* body-centered cubic As, under an applied pressure of 0.5 GPa: WC V/N 18.2 Å³ per atom [experimental value: As (R-3m) at ambient pressure: volume 21.33 Å³/atom (78 K, diffraction)]
* PtNi3SiGe3 (space group Pm), -0.8% biaxial strain in the (001) plane: PET-OMat-S (machine-learned potential) V/N 14.0 Å³ per atom
* Sn2SeTe (space group R-3m, rhombohedral): GGA-PBE V/N 30.7 Å³ per atom
* Ag2CuO3 (space group C2/c, monoclinic), uniaxially strained by +1.5% along [100]: GGA-PBEsol V/N 13.0 Å³ per atom
* Ga5As2Sb3 (space group R3m, rhombohedral): r2SCAN+D3(BJ) V/N 26.0 Å³ per atom
* Sb4SeS (space group P3m1): DFT-LDA V/N 26.2 Å³ per atom
* AgCuCr2Se4 (space group Cm): DFT-LDA V/N 18.8 Å³ per atom
* B4N3P (space group Cm, monoclinic): PET-OMat-S (machine-learned potential) V/N 7.3 Å³ per atom
* B2 NbRu (space group Pm-3m): SCAN V/N 15.7 Å³ per atom [experimental value: volume 16.14 Å³/atom (diffraction)]
* WGe2 (space group I4/mmm, tetragonal), under an applied pressure of 1.5 GPa: r²SCAN V/N 14.9 Å³ per atom
* Ga3Al3P5As (space group P3m1, trigonal): RPBE V/N 22.0 Å³ per atom
* Gd5Ni9As4P3 (space group P-6): PBE+U V/N 16.0 Å³ per atom
* MgZnO2 (space group P-4m2, tetragonal), biaxially strained by +0.75% in the (001) plane: PET-OMat-S (machine-learned potential) V/N 12.4 Å³ per atom
* InGaN2 (space group Cm, monoclinic), uniaxially strained by +0.5% along [001]: SevenNet-l3i5 (machine-learned potential) V/N 13.9 Å³ per atom
* Zr2MoRu3Si3 (space group Amm2, orthorhombic): GGA-PBEsol V/N 15.0 Å³ per atom
* AsGaSc2N4 (space group Pm, monoclinic): MACE-MPA-0 (machine-learned potential) V/N 13.6 Å³ per atom